Crystal, Space group, System, observed, Functional, Remark, Result
CsCl-type CuZr, -, uniaxial strain ε = -1% along [110], -, DFT-LDA, -, volume 16.0 Å³/atom
pyrargyrite Ag₃SbS₃, -, "biaxial ε∥ = -2.4%, (0001) plane", "unstrained Ag3SbS3 (R3c): a = 11.058 Å (X-ray diffraction); unstrained Ag3SbS3 (pyrargyrite, R3c): density 5.76 g/cm³ (natural mineral, specific gravity)", DFT-LDA, -, lattice constant a 10.19 Å; lattice parameter c 9.474 Å; density 6.333 g cm⁻³; average nearest-neighbor distance 2.399 Å; shortest Ag nearest-neighbour distance 2.381 Å; longest Ag bond length in the first coordination shell 2.624 Å
HfPtS₄, No. 10, "biaxial ε∥ = -3.6%, (100) plane", -, PBE0@PBE, -, computed minimum direct band gap 2.171 eV
MgCdZn₂O₄, No. 156, "(11-20) plane strained biaxially by +2%, remaining dimensions unchanged", -, GGA-PBEsol, -, average nearest-neighbor distance 2.017 Å; shortest Mg nearest-neighbour distance 1.990 Å; longest Mg bond length in the first coordination shell 2.026 Å
GaBAs₂, No. 160, -, -, r²SCAN, without LO-TO splitting, highest phonon wavenumber at q = 0 (without LO–TO splitting) 645 cm-1
Ca₂ScNbO₆, No. 123, -, -, WC, doubtful: it includes the strain energy of another functional's geometry, E_form -3.07 eV/atom
Hf₃CN₂, No. 69, -, -, r²SCAN, -, volume 11.9 Å³/atom
NaMgSb, No. 129, -, -, DFT-LDA, -, computed minimum direct band gap 1.027 eV
Cd4S2SeTe, R3m, -, -, GGA-PBEsol, -, volume 27.8 Å³/atom
Li₃AuBr₄, No. 139, -, -, PET-MAD-S 1.6 (machine-learned potential), -, C44 10.16 GPa; Poisson's ratio νH in the Hill approximation 0.319; polycrystalline P-wave velocity 3.188 km/s; transverse acoustic velocity vT in polycrystalline form 1.643 km/s; Debye temperature ΘD from the average sound velocity 195.1 K
TiNbAl₂, No. 47, -, -, TPSS, -, computed bandgap 0.00 eV
CdZnO₂, No. 156, "biaxial ε∥ = +2.4%, (0001) plane", -, GGA-PBEsol, -, computed bandgap 0.00 eV
CaZnPI, No. 160, -, -, GGA-PBE, -, density 3.842 g cm⁻³; average nearest-neighbor distance 2.725 Å; lattice constant a 4.094 Å; average of the 3 shortest interatomic distances from the Zn site 2.399 Å
ZrNbCN, No. 123, -, -, GGA-PBEsol, -, volume 11.5 Å³/atom
Ge₂Bi₂Te₅, No. 8, uniaxial strain ε = +1.5% along [100], -, PET-MAD-S 1.6 (machine-learned potential), -, total energy per atom referenced to zero strain 1.022 meV atom⁻¹; uniaxial normal stress (compression negative) 0.661 GPa
δ-HfN, -, -, volume 11.53 Å³/atom (diffraction), DFT-LDA, -, volume 11.1 Å³/atom
AgCu2Al, P3m1, -, -, LDA (VWN), -, density of states N(E) averaged over approximately EF ± 0.4 eV 0.261 states/eV per atom
SrCdPCl, No. 25, -, -, GGA-PBE, without LO-TO splitting, highest phonon wavenumber at q = 0 (without LO–TO splitting) 287 cm-1
In₂Sb₂SeSTe₄, No. 44, -, -, GGA-PBE, -, density of states N(E) averaged over approximately EF ± 0.2 eV 0.352 states/eV per atom
MgZnO₂, No. 160, P = 2 GPa, -, GGA-PBEsol, -, volumetric strain -1.451 %
rock-salt InN, No. 225, constrained to the ScN lattice, unstrained InN (P63mc): band gap 0.7 eV (photoluminescence), SCAN, -, computed minimum direct band gap 2.336 eV
AgAl₄, No. 187, "biaxial ε∥ = -1%, (11-20) plane", -, PET-MAD-S 1.6 (machine-learned potential), -, volume 16.1 Å³/atom
zinc-blende InP, No. 216, uniaxial strain ε = -1% along [110], -, Vashishta (force field), -, total energy per atom referenced to zero strain 0.666 meV atom⁻¹; uniaxial normal stress (compression negative) -0.846 GPa
monoclinic CoGe, -, -, -, GGA-PBEsol, -, density of states N(E) averaged over approximately EF ± 0.2 eV 0.564 states/eV per atom
PrNiIn₃Sn, No. 63, -, -, GGA-PBE, -, E_form -0.37 eV/atom
La₂YLuO₆, No. 156, "P3m1 ordering, 40% unlike pairs", -, SevenNet-0 (machine-learned potential), -, energy difference ΔE with respect to the P3m1 arrangement having 20% dissimilar-atom pairs -8.207 meV atom⁻¹
Ta₅MoC₃N₃, No. 44, -, -, PET-OMat-S (machine-learned potential), -, E_form -0.67 eV/atom
cubic perovskite PbVO₃, -, "AFM, alternating (110) planes", -, r²SCAN, doubtful: it includes the strain energy of another functional's geometry, ΔE with respect to the FM-initialized state 50.36 meV per V atom
MgSnSTe, P4/mmm, at 1.5 GPa, -, GGA-PBE, -, density of states N(E) averaged over approximately EF ± 0.2 eV 0.101 states/eV per atom
grattarolaite (Fe₃PO₇), -, "biaxial ε∥ = -2.25%, (0001) plane", -, GGA-PBE, not the ground state, magnetization M 1.36 Bohr magnetons per atom
BaMnSb₂, No. 139, -, "ordered moment 3.95 μB (for Mn, at 4 K, by neutron diffraction, on a single crystal)", GGA-PBE, -, highest spin moment of any atom 3.618 μB
CaZn₃O₄, No. 42, I-42m site ordering, -, MACE-MPA-0+D3(BJ) (machine-learned potential), -, volume 13.3 Å³/atom